Simulation summary

Crystal, Symmetry, Case, Theory, Remark, Result, experimental value
orthorhombic yttrium chromium oxide YCrO3, Pnma, -, AM05, not the ground state, net magnetization 0.60 μ_B/atom, -
orthorhombic tungsten molybdenum sulfide WMo3S8, Pmm2, ε_biax = -2% in the (010) plane, PBE+D3(BJ), -, length of lattice vector a 3.086 Å; lattice parameter b 12.17 Å; lattice parameter c 5.347 Å; ρ_calc 6.022 g cm⁻³; average nearest-neighbor distance ⟨d_NN⟩ 2.388 Å; shortest center-to-vertex distance in the Mo coordination polyhedron 2.386 Å, -
trigonal gallium aluminum nitride GaAlN2, P3m1, "P3m1-ordered, unlike-pair fraction 17%", MACE-MPA-0 (machine-learned potential), -, energy relative to the P3m1 ordering with 33% unlike pairs -1.485 meV/atom, -
HfPtSSe3, P3m1, -, PBE+D3(BJ), -, ΔE_f -0.93 eV per atom, -
tetragonal In2SnSiO6, I4/m, -, HSE, -, computed band gap E_g 0.00 eV, -
In2GaSb3, Cc, "+1% biaxial strain in the (010) plane, other dimensions held", PET-OMat-S+D3(BJ) (machine-learned potential), -, total energy per atom referenced to zero strain 2.017 meV/atom; avg. in-plane stress (+ = tension) 0.967 GPa, -
orthorhombic NaOH, -, [010] axis strained uniaxially by -1.5%, GGA-PBE, -, length of lattice vector a 3.440 Å; lattice parameter c 3.423 Å; ρ_calc 1.997 g cm⁻³; average nearest-neighbor distance ⟨d_NN⟩ 1.423 Å; shortest center-to-vertex distance in the Na coordination polyhedron 2.324 Å; longest center-to-vertex distance in the Na coordination polyhedron 2.449 Å, "NaOH (alpha, orthorhombic, Cmcm): a = 3.404 Å (300 K, Cmcm setting, synchrotron powder X-ray diffraction, on the paper's own axes); unstrained NaOH (Cmcm): density = 2.03 g/cm³"
RbCuAlN2, P-4m2, -, PET-OMat-S (machine-learned potential), -, ΔE_f -0.17 eV per atom, -
rhombohedral Ga2In2N3F3, R3, -, GGA-PBE, -, conduction-band effective mass 0.19 m₀, -
HfTiS4, P-4m2, -, GGA-PBEsol, doubtful: the gap is so narrow that the bands may be inverted, conduction-band effective mass 0.09 m₀, -
monoclinic GeSi2N4, Pm, ε_biax = +0.8% in the (001) plane, GFN1-xTB (tight binding), -, cell volume per atom 11.9 A^3/atom, -
tetragonal gallium aluminum phosphide Ga7AlP8, P-4m2, ε_biax = +2.4% in the (001) plane, r2SCAN+D3(BJ), -, computed direct band gap 1.471 eV, -